The (105) surface of Ag3Zn3In in I4mm was studied in r²SCAN (remark: perhaps lowered by a distortion), where its surface energy equals 0.78 J/m2.
Within r²SCAN, the Cu2AuVSe4 (10-10) surface in P-3m1 is found to have a work function of 5.72 eV.
Within r²SCAN+rVV10, the Ta3Ir4In2Sb3 (111) surface in P-43m (remark: may be polar) is found to have a surface energy of 1.90 J/m2.
Within r²SCAN, SnTe3O8 in Ia-3 is found to have a bulk modulus of 33 GPa.
Within Boltzmann equation in the hybrid HSE06, K2Na9LiAl2As6 in P1 (temperature: 300) is found to have a mean lattice thermal conductivity in HSE06 at 300 K of 0.56 W/(m K), a lattice thermal conductivity in its worst direction at 300 K by the Boltzmann equation in HSE06 of 0.46 W/(m K), a ratio of the best direction's lattice thermal conductivity to the worst's at 300 K by the Boltzmann equation in HSE06 of 1.35, a mean width of the phonons, as a share of their frequency, at 300 K by the Boltzmann equation in HSE06 of 6.85 % and a share of the lattice thermal conductivity that is tunnelling between modes at 300 K by the Boltzmann equation in HSE06 of 52.62 %.
Within a fit to the RPA's screening (on r²SCAN's bands), GaHf2SbO8 in Immm is found to have an inverse range of the screening of 1.46 Å⁻¹.
the HfSn3O8 (100) surface in Cmmm was studied in r²SCAN, where its surface energy equals 1.33 J/m2.
Y2Au6In in I4/mmm was studied in r²SCAN, where its density equals 13.31 g/cm³, its energy above competing phases equals 65 meV/atom, its cohesive energy equals 4.10 eV/atom and its states at Fermi level equals 0.34 per eV per atom.
Pt4Cu3Ge in Im-3m was studied in r²SCAN, where its theoretical band gap equals 0.00 eV.
Within r²SCAN, intrinsic part, bands filled at 300 K, Sc2SnSbTe2 in P-4m2 is found to have a spin Hall conductivity in r2SCAN of -17 ħ/e S/cm and a spin Hall conductivity in r2SCAN with the spin along its own flow of 230 ħ/e S/cm.
Within r²SCAN+rVV10, SrCN2 in Pnma is found to have a volume of 16.7 Å³/atom. When SrCN2 (R-3m) is measured, the volume is 17.12 Å³/atom (293 K, diffraction).
Within r²SCAN+rVV10, Rb2HgZn2GeTe6 in C2/c is found to have a net moment of 0.00 μB/atom.
Within r²SCAN, the MAX-phase Ti2GaC (10-10) surface is found to have a surface energy of 2.01 J/m2.
the Ba4Zn3Ga5 (10-14) surface in P-6m2 was studied in r²SCAN, where its surface energy equals 0.62 J/m2.
Within AMSET (on r²SCAN's bands), HgZnAsBr in Pna21 (wavelength: 355, thickness: 2000, diameter: 80, bias: 5, gap: HSE06, bands: semilocal) is found to have a mobility of electrons in the photodiode of 58.6 cm²/(V s) and a mobility of holes in the photodiode of 2.4 cm²/(V s).
Within r²SCAN, from the elastic constants, VOF3 in I41/a is found to have a longitudinal sound speed of a polycrystal of 3.18 km/s, a shear sound speed of a polycrystal of 2.03 km/s and a Debye temperature from the elastic constants of 267 K.
Within r²SCAN, Hf2MoC2N in P63/mmc is found to have a volume of 11.3 Å³/atom.
Li4SiSb3 in Im-3m was studied in r²SCAN, where its net moment equals 0.00 μB/atom.
the Cs2ZrTe3 (110) surface in P21/c was studied in r²SCAN, where its surface energy equals 0.18 J/m2.
Cu2HgGeSeS3 in Cm was studied in r²SCAN, where its energy of formation equals -0.36 eV/atom.
Sc2HfAu3 in P21/m was studied in r²SCAN, where its bulk modulus equals 122 GPa.
α-AlH3 was studied in HSE, where its theoretical least direct gap equals 3.59 eV. In experiments on it, the optical gap is 3.72 eV (powder, UV-vis diffuse reflectance absorption edge).
La2Mn3Cu9P7 in P-6 was studied in r²SCAN (remark: the magnetic order is undecided), where its net moment equals 0.23 μB/atom.
Within BSE on r²SCAN, MgSi(BO3)F3 in R3 is found to have a linear dichroism of the B K edge of 30.60 Mb.
Within r²SCAN, InTa2O4F3 in P4mm is found to have a volume of 15.9 Å³/atom.
Hf3Ti2TaN6 in P63/mmc was studied in r²SCAN, where its bulk modulus equals 281 GPa.
Within HSE, Pb5Cu2Se6 in P4mm is found to have a theoretical band gap of 0.72 eV.
Within r²SCAN, Mn6Sc2S9 in P-31m is found to have a density of 3.74 g/cm³, an energy above competing phases of 50 meV/atom and a cohesive energy of 4.57 eV/atom.
Within r²SCAN+U+rVV10, V2OF9 in P-1 is found to have a shear modulus of 11 GPa and a Young's modulus of 26 GPa.
Within r²SCAN, from the Fermi surface, Li4RuBe12Al12 in I-43m is found to have a mean plasma frequency of 4.05 eV.
ZnTe was studied in a fit to the RPA's screening (on r²SCAN's bands), where its inverse range of the screening equals 1.17 Å⁻¹.
Within r²SCAN, ScAsS in P3m1 is found to have a volume of 21.2 Å³/atom.